First-principles data

InSb2Te (P4/mmm)
functional: r²SCAN+rVV10, with independent particles
film extinction coefficient at 248 nm: 1.93
film n at 248 nm: 0.96

La4GeSbTe2(111) (P2/m)
functional: r²SCAN+rVV10
vacuum work function: 3.23 eV

BaZnSbF (P4/nmm)
functional: r2SCAN
total magnetic moment per atom: 0.00 μB/atom

ZrWO4 (I41/amd)
functional: r²SCAN+U, with HSE06's ε∞
static k value: 22.8

GeMoO4 (I4_1md)
functional: r²SCANh
remark: the magnetic order is undecided
maximum atomic magnetic moment μ_max: 1.09 Bohr magnetons
μ_0M_s: 0.38 T
energy of the lowest non-ferromagnetic order relative to the ferromagnetic state: 5 meV per magnetic atom

LaAsP4 (P2_1/m)
functional: r2SCAN
elastic shear modulus: 30 GPa
modulus of elasticity: 77 GPa

GdCuO3 (R-3c)
functional: r²SCAN+U
remark: without LO-TO splitting
maximum zone-center phonon frequency (no LO-TO splitting): 618 cm-1

UNi4Pt(110) (F-43m)
functional: r2SCAN
specific surface energy: 2.18 J m⁻²

Co(NO3)2·2H2O (P2_1/c)
functional: r²SCAN+U+rVV10
maximum atomic magnetic moment μ_max: 2.62 Bohr magnetons
μ_0M_s: 0.00 T
energy of the lowest non-ferromagnetic order relative to the ferromagnetic state: -7 meV per magnetic atom

Li3AsO4 (Pmn2_1)
functional: r2SCAN
r2SCAN phonon thermal conductivity in the a direction at 300 K from Boltzmann transport theory: 15.48 W/(m·K)
lattice thermal cond. κ_latt ∥ b (T = 300 K, r2SCAN, Boltzmann eq.): 12.23 W/(m·K)
r2SCAN BTE lattice thermal conductivity along c at 300 K: 19.02 W/(m·K)
phonon mean free path at 50% cumulative lattice thermal conductivity at 300 K (BTE, r2SCAN): 48.0 nm
isotope-pure κph at T = 300 K, averaged over directions (BTE, r2SCAN): 15.76 W/(m·K)
r2SCAN BTE 4ph share of heat-carrying phonon scattering at T = 300 K: 4.5 %

HoZnAsO (R-3m)
functional: the Bethe-Salpeter equation for an X-ray absorption spectrum (on r²SCAN's bands)
BSE-calculated cross-section σ at the first peak of the oxygen K-edge NEXAFS spectrum: 1.52 Mb

Mg2SeS (P-4m2)
functional: Boltzmann equation in the hybrid HSE06
coherence fraction κC/κL at 300 K (HSE06, BTE): 0.34 %
max/min LTC anisotropy at 300 K (DFT-HSE06 + BTE): 1.28
lattice thermal conductivity along the least conductive direction at 300 K (BTE, HSE06): 16.54 W/(m·K)
mean phonon Γ/ω (HSE06, 300 K): 0.7 %
directionally averaged HSE06 κL at 300 K: 19.63 W/(m·K)

Mg2In2S5 (P-3m1), temperature: 300, mass of: In, mass: 69.7
functional: Boltzmann equation in r²SCAN+rVV10, with In's mass set to 69.7
average lattice thermal conductivity at 300 K (BTE, r2SCAN) with the atomic mass of one element changed: 6.16 W/(m·K)
largest eigenvalue of κ_lat (r2SCAN, phonon BTE, T = 300 K, one element's mass altered): 8.52 W/(m·K)
lowest directional κL at 300 K (r2SCAN, phonon BTE, mass of one element altered): 1.45 W/(m·K)
lattice thermal conductivity anisotropy κ_max/κ_min at 300 K with one element's mass changed (BTE, r2SCAN): 5.87
direction-averaged κL at 300 K without isotope scattering (r2SCAN phonon BTE, modified atomic mass for one element): 6.21 W/(m·K)
mean relative phonon linewidth at 300 K (BTE, r2SCAN, one element's mass changed): 2.42 %

Ni5O4(AsO4)2 (C2/m)
functional: r2SCAN
V/N: 10.5 Å³ per atom

Bi2ScS4Br (C2/m)
functional: Boltzmann equation in r²SCAN+rVV10
off-diagonal share of the phonon thermal conductivity at 300 K (r2SCAN including dispersion interactions): 8.40 %
κph anisotropy ratio (max/min, 300 K, r2SCAN-BTE): 4.17
300 K lattice thermal conductivity (LTC) in the lowest-κ direction from r2SCAN Boltzmann transport calculations: 0.77 W/(m·K)
mean relative phonon linewidth at 300 K (dispersion-corrected r2SCAN): 2.5 %
isotropic average of the lattice thermal conductivity tensor at 300 K (Boltzmann transport, r2SCAN meta-GGA): 1.87 W/(m·K)

AlO(OH) (Pmn21)
functional: r2SCAN
formation enthalpy: -2.48 eV per atom
expt.: AlO(OH) (boehmite, Cmcm): formation enthalpy = -2.579 eV/atom (298.15 K)

wurtz-stannite Li2CdSnS4
functional: r²SCAN+rVV10
elastic shear modulus: 16 GPa
modulus of elasticity: 42 GPa

Heusler Ni2TaAl
functional: anisotropic Eliashberg theory in r²SCAN
Tc within anisotropic Migdal-Eliashberg theory at the r2SCAN level: 4.3 K

SmMoO4Cl (C2/m)
functional: HSE06
remark: 4f levels left out
computed E_gap: 3.92 eV

CuGaTeSe (Pmm2)
functional: HSE06
computed E_gap: 0.36 eV
expt.: CuGaTeSe (I-42d): band gap = 1.4 eV (film, optical transmittance and reflectance)

ScGeTe4 (Cmc21)
functional: HSE06+D3
V/N: 27.0 Å³ per atom

Cs2SnSe3 (C2/m)
functional: r²SCAN+rVV10
elastic shear modulus: 5 GPa
modulus of elasticity: 14 GPa

Hf2Co (Fd-3m)
functional: r2SCAN
elastic shear modulus: 56 GPa
modulus of elasticity: 148 GPa

CrZn5 (Cmmm)
functional: PBEsol, quasi-harmonic to first order
mean linear thermal expansivity at 300 K calculated with the PBEsol functional: 20.3 10⁻⁶/K
average Grüneisen parameter at 300 K (PBEsol): 2.01
αV BT (300 K, PBEsol): 5.87 MPa/K

RbPd4S2 (Cmmm)
functional: r2SCAN
V/N: 19.8 Å³ per atom

MgTi3Co4 (Im-3m)
functional: r2SCAN
total magnetic moment per atom: 0.24 μB/atom

ThPt2Ge2 (P4/nmm)
functional: r2SCAN
imaginary part of the interband dielectric function averaged over 800–2500 nm: 24.3
mean absorption cross section per unit volume of a small sphere in water at wavelengths from 700 to 1350 nm: 6.4 μm² per μm³
mean absorption cross section per unit volume of a small sphere in water at wavelengths from 400 to 700 nm: 15.2 μm² per μm³

TlSc(SO4)2 (P-3m1)
functional: HSE06
computed min. direct gap: 6.21 eV

BeCdSi2As4 (I-4)
functional: r2SCAN
r2SCAN phonon thermal conductivity in the a direction at 300 K from Boltzmann transport theory: 17.76 W/(m·K)
lattice thermal cond. κ_latt ∥ b (T = 300 K, r2SCAN, Boltzmann eq.): 17.76 W/(m·K)
r2SCAN BTE lattice thermal conductivity along c at 300 K: 14.47 W/(m·K)
phonon mean free path at 50% cumulative lattice thermal conductivity at 300 K (BTE, r2SCAN): 296.3 nm
isotope-pure κph at T = 300 K, averaged over directions (BTE, r2SCAN): 17.09 W/(m·K)
r2SCAN BTE 4ph share of heat-carrying phonon scattering at T = 300 K: 8.7 %

Y3RuCu2 (P-3m1), spin-orbit: if heavy
functional: r2SCAN
ρ(300 K) for 8 nm × 8 nm wire (r2SCAN, SOC-corrected where applicable): 29.8 micro-ohm cm

ZrGe2 (Cmcm)
functional: Meep, on r²SCAN
wire-grid polarizer extinction ratio at 365 nm: 38.1 dB
pass-axis transmittance of the wire grid at 365 nm: 64 %

langasite-type Sr3Ga3TaSi2O14
functional: at 0 K, r²SCAN
largest clamped electro-optic coefficient: 0.51 pm/V
maximum clamped n³r/ε (ε along the applied field): 0.26 pm/V
n³r^S in the optimum orientation: 2.92 pm/V